Relaxed structures from a DFT study of interstitial Cl in La2O3 (Ia-3)

They can include metastable forms and reference structures, such as a clean host or a free molecule. Learned potentials proposed many of the starting structures, and made any amorphous part.

A periodic cell (ClLa32O48, charge -1), relaxed in r2SCAN with forces of up to 0.21 eV/Å left:
81
Lattice="0 0 -11.3787 0 11.3787 0 11.3787 0 0" pbc="T T T"
La 2.838 8.857 -11.366
O 4.308 1.507 -10.315
O 7.267 4.24 -10.224
O 1.594 7.15 -10.237
O 9.785 9.924 -10.23
Cl 1.507 1.505 -9.877
O 10.024 1.628 -9.893
O 1.074 4.308 -9.884
O 6.843 7.282 -9.917
O 4.547 9.782 -9.899
O 7.153 1.146 -9.79
O 4.208 4.539 -9.826
O 9.889 6.848 -9.81
O 1.491 10.023 -9.752
La 5.692 2.827 -8.897
La 11.366 8.518 -8.851
La 2.491 5.69 -8.553
La 8.855 0.018 -8.542
La 8.197 5.692 -8.539
La 3.235 11.326 -8.507
La 5.697 8.52 -8.19
La 11.325 2.874 -8.149
O 4.235 6.842 -7.273
O 7.147 10.212 -7.273
O 4.538 1.558 -7.179
O 6.843 4.111 -7.153
O 9.884 4.579 -7.248
O 1.502 1.07 -7.075
O 1.159 7.262 -7.146
O 10.199 9.789 -7.144
O 7.282 7.152 -6.85
O 9.779 1.488 -6.835
O 1.557 4.204 -6.844
O 4.131 9.881 -6.805
La 2.832 2.485 -5.691
La 8.516 3.196 -5.686
La 5.687 5.684 -5.7
La 11.377 5.694 -5.68
La 2.84 8.193 -5.692
La 8.537 8.863 -5.69
La 5.702 11.376 -5.697
La 11.372 11.377 -5.672
O 7.282 1.465 -4.542
O 4.109 4.234 -4.542
O 9.793 7.15 -4.538
O 1.574 9.889 -4.533
O 1.145 1.59 -4.235
O 10.211 4.114 -4.237
O 4.534 7.279 -4.236
O 6.849 9.8 -4.234
O 4.246 1.161 -4.119
O 7.149 4.537 -4.104
O 1.464 6.841 -4.103
O 9.902 10.19 -4.075
La 5.693 2.849 -3.189
La 11.377 8.528 -3.18
La 8.211 0 -2.852
La 3.192 5.698 -2.865
La 8.857 5.696 -2.85
La 2.538 11.37 -2.867
La 0.019 2.841 -2.532
La 5.692 8.538 -2.526
O 9.927 1.151 -1.596
O 1.483 4.548 -1.604
O 7.148 6.852 -1.587
O 4.243 10.203 -1.592
O 6.851 1.573 -1.499
O 4.579 4.138 -1.503
O 10.187 7.308 -1.485
O 1.15 9.79 -1.463
O 1.626 1.49 -1.361
O 9.787 4.242 -1.186
O 4.111 7.149 -1.171
O 7.308 9.902 -1.194
La 2.875 3.235 -0.057
La 5.714 0 -0.002
La 8.518 2.529 -0.018
La -0.001 5.716 -0.01
La 5.692 5.703 -0.006
La 8.532 8.207 -0.005
La 11.33 11.331 -0.05

A periodic cell (ClLa32O48, charge +1), relaxed in r2SCAN with forces of up to 0.26 eV/Å left:
81
Lattice="0 0 -11.3787 0 11.3787 0 11.3787 0 0" pbc="T T T"
O 4.16 1.481 -10.253
O 7.256 4.243 -10.223
O 1.561 7.157 -10.211
O 9.758 9.915 -10.202
O 10.119 1.65 -9.977
O 1.138 4.114 -9.926
O 6.844 7.263 -9.919
O 4.579 9.772 -9.938
O 1.354 10.094 -9.909
O 7.116 1.158 -9.799
O 4.206 4.535 -9.802
O 9.892 6.823 -9.79
La 5.719 2.9 -8.884
La 11.279 8.445 -8.823
Cl 0.987 0.004 -8.531
La 8.823 0 -8.533
La 2.499 5.689 -8.532
La 8.176 5.69 -8.533
La 3.618 11.375 -8.539
La 11.276 2.936 -8.249
La 5.721 8.477 -8.186
O 9.892 4.557 -7.276
O 4.208 6.843 -7.267
O 7.114 10.222 -7.27
O 1.344 1.29 -7.157
O 6.841 4.114 -7.151
O 4.573 1.605 -7.137
O 1.138 7.268 -7.145
O 10.121 9.727 -7.094
O 9.755 1.465 -6.866
O 1.558 4.221 -6.858
O 7.254 7.135 -6.845
O 4.16 9.897 -6.818
La 2.842 2.547 -5.65
La 8.509 3.178 -5.685
La 5.663 5.68 -5.685
La 11.374 5.68 -5.671
La 2.827 8.209 -5.687
La 8.498 8.825 -5.665
La 5.72 11.377 -5.626
La 11.267 11.356 -5.605
O 7.277 1.467 -4.515
O 4.069 4.219 -4.529
O 9.784 7.137 -4.518
O 1.544 9.928 -4.546
O 1.146 1.582 -4.219
O 10.194 4.101 -4.232
O 4.51 7.27 -4.23
O 6.832 9.801 -4.208
O 4.21 1.179 -4.092
O 7.124 4.529 -4.104
O 1.455 6.851 -4.102
O 9.893 10.206 -4.065
La 5.675 2.857 -3.161
La 11.364 8.513 -3.165
La 2.493 0 -2.844
La 8.19 -0.001 -2.843
La 3.153 5.69 -2.845
La 8.838 5.69 -2.844
La 11.369 2.869 -2.53
La 5.676 8.523 -2.532
O 9.897 1.175 -1.626
O 1.455 4.531 -1.585
O 7.125 6.851 -1.584
O 4.212 10.2 -1.598
O 6.831 1.58 -1.486
O 4.509 4.109 -1.462
O 10.195 7.279 -1.462
O 1.145 9.793 -1.474
O 9.787 4.241 -1.173
O 4.071 7.159 -1.162
O 7.276 9.911 -1.173
O 1.542 1.452 -1.146
La 5.721 0.008 -0.067
La 11.271 0.018 -0.084
La 8.495 2.553 -0.029
La 2.828 3.168 -0.005
La 5.665 5.695 -0.006
La 11.371 5.704 -0.019
La 8.515 8.201 -0.007
La 2.84 8.833 -0.042

A periodic cell (ClLa32O48, charge +3), relaxed in r2SCAN with forces of up to 0.37 eV/Å left:
81
Lattice="0 0 -11.3787 0 11.3787 0 11.3787 0 0" pbc="T T T"
La 8.499 2.549 -11.369
La 0.001 5.745 -11.362
La 8.549 8.219 -11.376
La 2.839 8.839 -11.351
La 2.845 3.256 -11.298
La 5.756 11.351 -11.282
La 11.275 11.371 -11.337
O 4.07 1.437 -10.226
O 7.268 4.247 -10.197
O 1.577 7.18 -10.199
O 9.764 9.909 -10.182
O 10.171 1.592 -9.92
O 1.141 4.162 -9.893
O 6.85 7.281 -9.924
O 4.506 9.774 -9.897
O 4.237 4.541 -9.783
O 9.923 6.883 -9.77
O 1.435 10.211 -9.81
O 7.135 1.206 -9.747
La 5.668 2.862 -8.832
La 0.002 8.562 -8.793
La 8.832 0.008 -8.539
La 2.505 5.675 -8.538
La 8.238 5.682 -8.518
La 3.125 11.375 -8.537
La 11.352 2.877 -8.24
La 5.727 8.496 -8.238
O 1.38 1.211 -7.276
O 4.285 6.752 -7.303
O 7.162 10.195 -7.284
O 9.924 4.55 -7.244
O 1.182 7.212 -7.162
O 4.49 1.555 -7.144
O 6.867 4.088 -7.143
O 10.188 9.868 -7.116
O 4.189 9.783 -6.966
O 9.713 1.522 -6.872
O 7.313 7.136 -6.856
O 1.588 4.218 -6.829
La 2.974 7.972 -5.777
La 11.187 0.18 -5.685
La 2.813 2.525 -5.694
La 8.521 3.208 -5.665
La 5.741 5.639 -5.68
La 0.01 5.679 -5.662
La 8.549 8.848 -5.678
La 5.772 11.371 -5.734
O 1.493 9.813 -5.264
Cl 2.807 10.901 -4.929
O 7.272 1.457 -4.523
O 4.111 4.186 -4.518
O 9.836 7.179 -4.5
O 10.208 4.119 -4.196
O 4.593 7.215 -4.211
O 6.866 9.797 -4.233
O 4.204 1.067 -4.096
O 1.139 1.629 -4.077
O 7.152 4.514 -4.057
O 1.504 6.907 -4.097
O 9.952 10.232 -4.072
La 5.708 2.852 -3.163
La 0.005 8.54 -3.159
La 8.196 0 -2.813
La 3.18 5.676 -2.828
La 8.85 5.73 -2.842
La 5.692 8.548 -2.511
La 11.322 2.911 -2.447
La 2.651 0.293 -2.318
O 9.875 1.194 -1.559
O 1.462 4.572 -1.556
O 7.155 6.876 -1.583
O 1.253 9.93 -1.566
O 4.531 4.09 -1.463
O 10.258 7.354 -1.482
O 4.266 10.259 -1.484
O 6.822 1.576 -1.443
O 4.106 7.162 -1.162
O 9.767 4.282 -1.14
O 7.292 9.912 -1.15
O 1.461 1.598 -0.917
La 5.7 5.688 -0.014

A periodic cell (ClLa32O48, charge +2, atomic moments summing to 0.9 μB), relaxed in r2SCAN with forces of up to 0.37 eV/Å left:
81
Lattice="0 0 -11.3787 0 11.3787 0 11.3787 0 0" pbc="T T T"
La 8.496 2.545 -11.367
La 0.002 5.749 -11.36
La 8.545 8.213 -11.372
La 2.841 8.845 -11.35
La 2.84 3.266 -11.307
La 5.75 11.347 -11.277
La 11.27 11.376 -11.346
O 4.07 1.446 -10.233
O 7.263 4.242 -10.202
O 1.575 7.186 -10.2
O 9.763 9.912 -10.185
O 10.178 1.591 -9.919
O 1.137 4.166 -9.896
O 6.852 7.283 -9.92
O 4.491 9.779 -9.862
O 7.135 1.199 -9.751
O 4.236 4.543 -9.789
O 9.928 6.886 -9.773
O 1.43 10.226 -9.816
La 5.675 2.862 -8.837
La 0.002 8.56 -8.793
La 3.104 0.03 -8.557
La 2.498 5.676 -8.55
La 8.832 0.009 -8.54
La 8.237 5.679 -8.535
La 11.352 2.883 -8.239
La 5.743 8.478 -8.238
O 1.376 1.21 -7.267
O 4.28 6.763 -7.295
O 7.148 10.194 -7.287
O 9.923 4.551 -7.248
O 1.178 7.205 -7.16
O 4.487 1.552 -7.143
O 6.87 4.082 -7.138
O 10.189 9.876 -7.112
O 9.714 1.517 -6.882
O 4.177 9.791 -6.948
O 1.593 4.219 -6.83
O 7.312 7.131 -6.85
La 2.957 7.945 -5.754
La 5.798 0.014 -5.726
La 11.174 0.182 -5.678
La 2.818 2.525 -5.692
La 8.537 3.208 -5.667
La 5.747 5.641 -5.675
La 0.001 5.676 -5.673
La 8.546 8.849 -5.68
O 1.481 9.813 -5.277
Cl 2.805 10.889 -4.955
O 7.28 1.463 -4.528
O 4.114 4.185 -4.523
O 9.83 7.175 -4.502
O 10.221 4.117 -4.199
O 4.602 7.208 -4.208
O 6.861 9.804 -4.234
O 4.226 1.079 -4.097
O 1.153 1.601 -4.059
O 7.161 4.514 -4.058
O 1.503 6.897 -4.099
O 9.945 10.227 -4.071
La 5.714 2.847 -3.156
La 0.005 8.54 -3.17
La 8.189 0.004 -2.811
La 3.19 5.673 -2.818
La 8.859 5.726 -2.835
La 5.688 8.553 -2.505
La 11.319 2.907 -2.438
La 2.657 0.292 -2.331
O 9.87 1.188 -1.563
O 1.456 4.577 -1.559
O 7.157 6.88 -1.586
O 1.252 9.931 -1.577
O 4.533 4.092 -1.461
O 10.261 7.359 -1.484
O 4.265 10.259 -1.471
O 6.813 1.569 -1.435
O 4.109 7.161 -1.152
O 9.77 4.281 -1.138
O 7.291 9.914 -1.142
O 1.458 1.592 -0.922
La 5.71 5.685 -0.013

A periodic cell (ClLa32O48, charge +2, atomic moments summing to 0.9 μB), relaxed in r2SCAN with forces of up to 0.28 eV/Å left:
81
Lattice="0 0 -11.3787 0 11.3787 0 11.3787 0 0" pbc="T T T"
O 4.098 1.46 -10.258
O 1.614 7.197 -10.313
O 7.232 4.217 -10.226
O 9.805 9.851 -10.209
O 10.207 1.561 -9.916
O 1.078 4.077 -9.933
O 6.842 7.252 -9.917
O 4.554 9.81 -9.933
O 7.173 1.185 -9.832
O 4.167 4.509 -9.814
O 1.48 10.257 -9.812
O 9.854 6.878 -9.478
Cl 10.991 5.418 -9.402
La 5.652 2.815 -8.896
La 0.082 8.647 -8.813
La 3.189 11.377 -8.553
La 8.832 11.351 -8.565
La 8.009 5.628 -8.472
La 2.518 5.707 -8.526
La 5.667 8.534 -8.217
La 11.345 2.711 -8.147
O 1.454 1.124 -7.286
O 4.199 6.833 -7.297
O 7.136 10.204 -7.293
O 4.518 1.562 -7.175
O 9.787 4.461 -7.154
O 10.222 9.798 -7.165
O 6.779 4.058 -7.143
O 1.178 7.3 -7.136
O 9.76 1.436 -6.858
O 1.543 4.215 -6.882
O 4.088 9.898 -6.862
O 7.211 7.135 -6.835
La 2.849 2.503 -5.711
La 8.472 3.119 -5.661
La 0.016 5.694 -5.65
La 5.652 5.671 -5.693
La 2.845 8.214 -5.683
La 8.509 8.856 -5.714
La 5.664 11.351 -5.708
La 11.367 11.37 -5.694
O 4.103 4.199 -4.552
O 9.775 7.147 -4.561
O 1.574 9.919 -4.551
O 7.265 1.44 -4.531
O 1.166 1.567 -4.258
O 10.189 4.097 -4.254
O 4.535 7.272 -4.251
O 6.847 9.797 -4.232
O 4.229 1.149 -4.12
O 7.123 4.497 -4.105
O 9.888 10.243 -4.137
O 1.433 6.839 -4.033
La 5.674 2.822 -3.157
La 11.35 8.603 -3.237
La 3.247 5.679 -2.912
La 8.801 5.696 -2.898
La 2.52 11.373 -2.864
La 8.203 11.365 -2.834
La 11.36 2.784 -2.58
La 5.688 8.527 -2.542
O 1.547 4.431 -1.748
O 9.903 1.167 -1.587
O 7.129 6.849 -1.581
O 4.248 10.222 -1.605
O 6.888 1.599 -1.463
O 4.518 4.065 -1.452
O 10.155 7.365 -1.522
O 1.157 9.779 -1.486
O 1.574 1.438 -1.178
O 9.915 4.336 -1.222
O 4.081 7.148 -1.185
O 7.288 9.889 -1.148
La 0.25 5.866 -0.589
La 5.713 0.023 -0.013
La 8.571 2.566 -0.005
La 2.85 3.132 -0.031
La 5.651 5.684 -0.014
La 8.473 8.222 -0.017
La 2.882 8.907 -0.032
La 11.366 11.359 -0.024

A periodic cell (ClLa32O48, atomic moments summing to 0.9 μB), relaxed in r2SCAN with forces of up to 0.12 eV/Å left:
81
Lattice="0 0 -11.3787 0 11.3787 0 11.3787 0 0" pbc="T T T"
La 5.724 5.659 -11.353
La 5.677 0.012 -11.339
La 11.339 0.051 -11.35
La 2.8 8.878 -11.322
O 4.074 1.457 -10.188
O 7.291 4.203 -10.183
O 1.554 7.168 -10.232
O 9.756 9.925 -10.206
O 10.15 1.623 -9.906
O 1.145 4.1 -9.943
O 6.885 7.27 -9.913
O 4.491 9.776 -9.895
O 7.12 1.158 -9.788
O 4.223 4.502 -9.776
O 9.919 6.843 -9.805
O 1.441 10.213 -9.771
La 11.342 8.543 -8.855
La 5.669 2.831 -8.844
La 2.498 5.683 -8.565
La 8.212 5.68 -8.538
La 3.145 11.369 -8.514
La 8.816 11.369 -8.537
La 11.362 2.84 -8.231
La 5.683 8.507 -8.221
O 1.422 1.167 -7.296
O 9.909 4.513 -7.286
O 4.204 6.836 -7.306
O 7.107 10.206 -7.27
O 6.879 4.049 -7.169
O 1.156 7.274 -7.181
O 10.141 9.777 -7.161
O 4.501 1.571 -7.133
O 9.736 1.469 -6.891
O 1.575 4.215 -6.886
O 7.267 7.122 -6.869
O 4.09 9.883 -6.846
La 2.845 8.173 -5.754
La 11.297 0.009 -5.72
La 2.802 2.499 -5.694
La 8.514 3.141 -5.682
La 5.683 5.617 -5.726
La 11.349 5.662 -5.736
La 8.475 8.843 -5.687
La 5.65 11.354 -5.676
O 1.416 9.93 -4.767
O 7.247 1.427 -4.525
O 4.062 4.176 -4.514
O 9.78 7.155 -4.54
O 4.731 7.104 -4.267
O 1.116 1.586 -4.226
O 10.198 4.091 -4.242
O 1.435 6.679 -4.237
O 6.799 9.78 -4.198
O 4.163 1.115 -4.095
O 7.136 4.471 -4.102
O 9.845 10.205 -4.104
La 5.66 2.802 -3.179
La 11.312 8.56 -3.205
La 2.409 0.019 -2.867
La 8.838 5.682 -2.872
La 3.237 5.648 -2.825
Cl 2.821 8.523 -2.848
La 8.179 11.367 -2.823
La 11.362 2.867 -2.518
La 5.707 8.49 -2.493
O 9.886 1.198 -1.595
O 1.48 4.552 -1.601
O 7.173 6.845 -1.591
O 6.825 1.581 -1.454
O 4.527 4.08 -1.468
O 10.22 7.269 -1.499
O 4.212 10.37 -1.458
O 0.91 9.944 -1.43
O 1.581 1.493 -1.18
O 9.776 4.243 -1.173
O 7.242 9.893 -1.156
O 4.228 7.119 -0.928
La 8.512 2.528 -0.013
La 2.844 3.167 0.001
La 11.372 5.697 -0.023
La 8.547 8.204 -0.009

A periodic cell (ClLa32O48, atomic moments summing to 0.9 μB), relaxed in r2SCAN with forces of up to 0.21 eV/Å left:
81
Lattice="0 0 -11.3787 0 11.3787 0 11.3787 0 0" pbc="T T T"
La 11.373 0.02 -11.377
La 8.544 2.515 -11.374
La 2.84 3.171 -11.367
O 1.39 7.19 -10.304
O 4.097 1.463 -10.224
O 7.282 4.234 -10.216
O 9.805 9.934 -10.223
O 10.223 1.593 -9.911
O 1.127 4.085 -9.904
O 7.045 7.34 -9.88
O 4.595 9.973 -9.906
O 7.171 1.163 -9.8
O 9.918 6.837 -9.794
Cl 4.204 7.16 -9.836
O 1.478 10.238 -9.809
O 4.187 4.343 -9.735
La 11.369 8.529 -8.892
La 5.7 2.822 -8.841
La 3.189 0.01 -8.532
La 8.875 0.002 -8.542
La 2.391 5.619 -8.528
La 8.216 5.72 -8.536
La 11.357 2.824 -8.187
La 5.786 8.598 -8.158
O 1.456 1.154 -7.266
O 9.914 4.524 -7.268
O 1.152 7.246 -7.174
O 7.188 10.284 -7.237
O 4.526 1.576 -7.135
O 6.854 4.108 -7.139
O 4.207 6.762 -7.113
O 10.226 9.803 -7.145
O 4.136 9.892 -6.851
O 9.784 1.463 -6.846
O 1.549 4.195 -6.806
O 7.272 7.185 -6.825
La 5.687 0.012 -5.667
La 2.843 2.507 -5.684
La 8.53 3.172 -5.69
La 11.354 5.69 -5.681
La 2.834 8.204 -5.693
La 8.556 8.885 -5.674
La 0.002 11.377 -5.691
La 5.725 5.671 -5.646
O 7.273 1.465 -4.526
O 4.11 4.211 -4.523
O 9.783 7.157 -4.532
O 1.584 9.922 -4.536
O 1.158 1.587 -4.225
O 10.208 4.104 -4.231
O 4.523 7.286 -4.235
O 6.856 9.805 -4.229
O 4.223 1.159 -4.089
O 7.16 4.508 -4.072
O 1.449 6.855 -4.118
O 9.921 10.226 -4.097
La 5.687 2.836 -3.17
La 11.371 8.534 -3.174
La 3.147 5.675 -2.865
La 2.501 0.014 -2.85
La 8.214 0.01 -2.843
La 8.862 5.693 -2.846
La 11.368 2.846 -2.525
La 5.691 8.548 -2.531
O 9.92 1.163 -1.582
O 1.452 4.508 -1.597
O 7.137 6.843 -1.585
O 4.208 10.227 -1.589
O 6.877 1.621 -1.473
O 4.537 4.109 -1.453
O 10.212 7.265 -1.489
O 1.114 9.831 -1.491
O 4.071 7.179 -1.307
O 1.581 1.469 -1.161
O 9.758 4.213 -1.188
O 7.272 9.936 -1.181
La 5.761 5.626 -0.054
La 5.699 0.037 -0.018
La 11.348 5.689 -0.009
La 8.553 8.234 -0.007
La 2.793 8.939 -0.036

A periodic cell (ClLa32O48, charge -1), relaxed in r2SCAN:
81
Lattice="0 0 -11.3787 0 11.3787 0 11.3787 0 0" pbc="T T T"
La 8.577 2.533 -11.372
La 0.021 5.698 -11.363
La 8.591 8.201 -11.352
La 5.709 11.37 -11.339
O 9.865 9.92 -10.257
O 4.102 1.451 -10.245
O 7.3 4.245 -10.24
O 1.644 7.161 -10.229
O 1.54 10.327 -10.011
O 10.26 1.586 -9.944
O 1.183 4.085 -9.934
O 6.88 7.276 -9.904
O 7.176 1.171 -9.785
O 4.246 4.529 -9.823
O 9.918 6.795 -9.816
O 4.532 9.77 -9.822
La 5.687 2.84 -8.904
La 0.166 8.647 -8.775
La 2.512 5.645 -8.557
La 8.909 11.361 -8.577
La 8.251 5.677 -8.546
La 3.033 11.314 -8.509
La 0.011 2.835 -8.218
La 5.777 8.479 -8.239
O 1.511 1.298 -7.334
O 9.917 4.5 -7.278
O 4.188 6.895 -7.319
O 7.17 10.25 -7.319
O 4.609 1.595 -7.164
O 0.992 6.998 -7.22
O 10.082 9.738 -7.181
O 1.596 9.777 -7.244
O 6.856 4.054 -7.148
O 9.78 1.436 -6.884
O 7.274 7.135 -6.867
O 1.624 4.197 -6.823
Cl 4.31 9.975 -6.213
La 0.204 11.173 -5.861
La 2.512 8.064 -5.76
La 6.145 0.406 -5.72
La 2.92 2.507 -5.697
La 8.602 3.215 -5.693
La 11.344 5.59 -5.669
La 5.661 5.706 -5.693
La 8.537 8.867 -5.672
O 4.128 4.238 -4.506
O 9.763 7.119 -4.512
O 1.596 9.809 -4.375
O 1.282 1.52 -4.268
O 7.508 1.606 -4.334
O 10.221 4.062 -4.205
O 4.537 7.232 -4.214
O 6.934 9.958 -4.229
O 4.434 1.228 -4.117
O 7.159 4.592 -4.117
O 1.399 6.773 -4.088
O 9.958 10.175 -4.112
La 5.753 2.91 -3.093
La 11.362 8.531 -3.131
La 2.614 11.344 -2.907
La 3.201 5.707 -2.844
La 8.87 5.686 -2.82
La 8.302 11.362 -2.773
La 0.064 2.816 -2.557
La 5.709 8.573 -2.59
O 9.97 1.201 -1.594
O 1.489 4.509 -1.597
O 7.164 6.873 -1.599
O 4.287 10.213 -1.567
O 1.204 9.783 -1.49
O 6.872 1.586 -1.396
O 4.555 4.135 -1.445
O 10.223 7.267 -1.435
O 1.654 1.452 -1.238
O 9.836 4.221 -1.163
O 4.155 7.174 -1.186
O 7.309 9.907 -1.134
La 0.046 0.001 -0.07
La 2.86 3.151 -0.018
La 5.705 5.72 -0.011
La 2.88 8.87 -0.024

A periodic cell (ClLa32O48, charge -1), relaxed in r2SCAN:
81
Lattice="0 0 -11.3787 0 11.3787 0 11.3787 0 0" pbc="T T T"
La 2.877 8.855 -11.37
La 5.71 11.356 -11.357
O 9.955 9.914 -10.478
O 4.115 1.433 -10.212
O 7.284 4.183 -10.207
O 1.599 7.157 -10.231
O 9.916 6.585 -9.95
O 10.23 1.597 -9.909
O 1.169 4.09 -9.933
O 6.59 7.112 -9.916
O 4.555 9.795 -9.882
O 7.185 1.133 -9.795
O 4.22 4.476 -9.783
O 1.506 10.205 -9.783
La 5.698 2.812 -8.855
La 0.015 8.543 -8.903
La 2.516 5.686 -8.556
La 3.172 0.001 -8.511
La 8.903 0.014 -8.523
La 8.167 5.673 -8.546
Cl 8.533 8.533 -8.535
La 11.37 2.876 -8.211
La 5.675 8.523 -8.164
O 1.47 1.212 -7.283
O 9.882 4.554 -7.272
O 4.184 6.861 -7.285
O 6.837 4.089 -7.157
O 1.135 7.271 -7.184
O 10.478 9.953 -7.153
O 4.52 1.597 -7.133
O 7.15 10.474 -7.112
O 9.782 1.504 -6.861
O 1.575 4.254 -6.853
O 4.09 9.909 -6.837
O 7.114 7.152 -6.59
La 0.014 0.05 -5.675
La 2.845 2.543 -5.683
La 8.511 3.172 -5.686
La 5.638 5.675 -5.674
La 11.357 5.709 -5.71
La 2.813 8.211 -5.697
La 8.524 8.901 -5.675
La 5.674 0.013 -5.636
O 9.794 7.185 -4.552
O 7.283 1.469 -4.476
O 4.062 4.219 -4.487
O 1.597 9.932 -4.519
O 10.211 4.114 -4.253
O 1.201 1.626 -4.219
O 4.476 7.284 -4.218
O 6.861 9.781 -4.184
O 4.22 1.201 -4.059
O 7.133 4.519 -4.089
O 1.434 6.855 -4.114
O 9.909 10.229 -4.09
La 0.001 8.555 -3.172
La 5.684 2.843 -3.143
La 8.856 5.696 -2.874
La 2.544 0.003 -2.845
La 3.144 5.684 -2.844
La 8.21 11.368 -2.813
La 0.003 2.843 -2.544
La 5.686 8.512 -2.517
O 9.932 1.168 -1.598
O 1.469 4.487 -1.627
O 7.157 6.838 -1.599
O 4.254 10.211 -1.574
O 4.487 4.061 -1.469
O 10.205 7.285 -1.504
O 1.213 9.782 -1.47
O 6.856 1.573 -1.434
O 1.629 1.468 -1.202
O 9.782 4.218 -1.211
O 4.091 7.134 -1.17
O 7.273 9.88 -1.134
La 0.012 5.673 -0.05
La 0.052 0.013 -0.015
La 8.556 2.515 -0.001
La 2.844 3.144 -0.003
La 5.675 5.637 -0.013
La 8.542 8.164 -0.016

A periodic cell (ClLa32O48, charge -1), relaxed in r2SCAN:
81
Lattice="0 0 -11.3787 0 11.3787 0 11.3787 0 0" pbc="T T T"
La 11.339 0.048 -11.363
La 5.723 5.66 -11.366
La 2.826 8.906 -11.363
La 5.689 0.008 -11.322
O 4.068 1.46 -10.167
O 7.299 4.206 -10.179
O 1.56 7.18 -10.25
O 9.755 9.926 -10.21
O 10.155 1.622 -9.909
O 1.147 4.102 -9.948
O 6.883 7.277 -9.912
O 4.494 9.775 -9.873
O 7.143 1.194 -9.751
O 4.224 4.507 -9.78
O 9.924 6.846 -9.803
O 1.444 10.229 -9.781
La 11.354 8.55 -8.868
La 5.67 2.831 -8.839
La 2.5 5.691 -8.574
La 8.211 5.677 -8.54
La 3.145 11.362 -8.501
La 8.815 11.372 -8.535
La 11.356 2.84 -8.236
La 5.669 8.498 -8.207
O 1.42 1.163 -7.293
O 9.884 4.477 -7.324
O 4.201 6.821 -7.293
O 7.101 10.203 -7.272
O 6.871 4.048 -7.168
O 1.153 7.278 -7.201
O 10.141 9.77 -7.162
O 4.498 1.569 -7.126
O 9.728 1.465 -6.896
O 1.577 4.212 -6.908
O 7.268 7.122 -6.865
O 4.084 9.871 -6.827
La 11.336 5.667 -5.752
La 11.298 0.008 -5.71
La 2.794 2.506 -5.693
La 8.509 3.138 -5.697
La 5.684 5.62 -5.712
La 2.821 8.146 -5.711
La 8.473 8.847 -5.685
La 5.646 11.349 -5.674
O 1.4 9.91 -4.797
O 7.247 1.422 -4.527
O 4.069 4.17 -4.518
O 9.755 7.149 -4.55
O 10.184 4.081 -4.25
O 1.438 6.575 -4.273
O 1.117 1.59 -4.224
O 4.772 7.098 -4.231
O 6.798 9.787 -4.194
O 4.167 1.123 -4.112
O 7.135 4.462 -4.094
O 9.849 10.192 -4.099
La 5.658 2.796 -3.172
La 11.34 8.525 -3.223
La 8.838 5.68 -2.875
La 2.446 0.008 -2.845
La 3.199 5.661 -2.849
Cl 2.822 8.524 -2.847
La 8.184 11.365 -2.822
La 11.364 2.874 -2.525
La 5.684 8.521 -2.472
O 9.888 1.206 -1.603
O 1.475 4.547 -1.584
O 7.174 6.853 -1.597
O 4.525 4.077 -1.472
O 10.222 7.261 -1.502
O 0.872 9.95 -1.465
O 6.84 1.588 -1.449
O 4.21 10.474 -1.424
O 1.573 1.499 -1.177
O 9.776 4.247 -1.17
O 7.268 9.9 -1.145
O 4.245 7.141 -0.898
La 8.515 2.532 -0.002
La 2.85 3.164 -0.003
La 11.377 5.7 -0.023
La 8.548 8.2 -0.011

A periodic cell (ClLa32O48, atomic moments summing to 0.9 μB), relaxed in r2SCAN:
81
Lattice="0 0 -11.3787 0 11.3787 0 11.3787 0 0" pbc="T T T"
La 8.585 2.53 -11.367
La 8.582 8.207 -11.375
La 5.723 11.376 -11.354
O 9.86 9.904 -10.256
O 4.107 1.462 -10.241
O 7.311 4.254 -10.235
O 1.627 7.16 -10.227
O 10.267 1.572 -9.938
O 1.184 4.086 -9.938
O 6.882 7.287 -9.904
O 1.5 10.286 -9.89
O 7.18 1.172 -9.789
O 4.252 4.532 -9.821
O 9.936 6.822 -9.797
O 4.533 9.798 -9.815
La 5.713 2.859 -8.9
La 0.079 8.553 -8.8
La 3.107 0.044 -8.55
La 2.514 5.64 -8.564
La 8.903 11.358 -8.58
La 8.246 5.68 -8.54
La 0.014 2.841 -8.222
La 5.78 8.483 -8.237
O 1.517 1.309 -7.332
O 9.917 4.502 -7.283
O 4.196 6.893 -7.305
O 1.634 9.826 -7.288
O 7.156 10.244 -7.309
O 4.604 1.609 -7.17
O 1.009 7.023 -7.204
O 10.1 9.738 -7.187
O 6.861 4.073 -7.147
O 9.794 1.42 -6.871
O 7.277 7.142 -6.865
O 1.626 4.208 -6.826
Cl 4.221 10.011 -6.249
La 0.143 11.239 -5.842
La 6.128 0.387 -5.708
La 2.909 2.52 -5.688
La 8.602 3.204 -5.696
La 11.336 5.589 -5.673
La 5.685 5.693 -5.687
La 2.584 7.955 -5.71
La 8.539 8.866 -5.672
O 4.136 4.239 -4.504
O 9.773 7.127 -4.513
O 1.592 9.798 -4.487
O 1.253 1.504 -4.269
O 7.498 1.594 -4.342
O 10.222 4.056 -4.206
O 4.5 7.242 -4.228
O 6.926 9.944 -4.233
O 4.412 1.219 -4.111
O 7.165 4.58 -4.119
O 1.402 6.758 -4.069
O 9.971 10.2 -4.128
La 5.75 2.9 -3.096
La 11.362 8.531 -3.148
La 2.61 11.342 -2.915
La 3.202 5.687 -2.825
La 8.871 5.687 -2.827
La 8.305 11.363 -2.776
La 0.062 2.809 -2.551
La 5.708 8.572 -2.584
O 9.982 1.18 -1.574
O 1.489 4.501 -1.592
O 7.159 6.874 -1.604
O 4.28 10.211 -1.567
O 1.221 9.78 -1.489
O 6.885 1.584 -1.403
O 4.56 4.136 -1.443
O 10.228 7.269 -1.449
O 1.662 1.435 -1.23
O 9.84 4.22 -1.165
O 4.147 7.179 -1.171
O 7.299 9.908 -1.141
La 2.863 3.158 -0.025
La 0.024 5.692 -0.003
La 5.708 5.722 -0.007
La 2.888 8.866 -0.003
La 0.049 11.374 -0.048
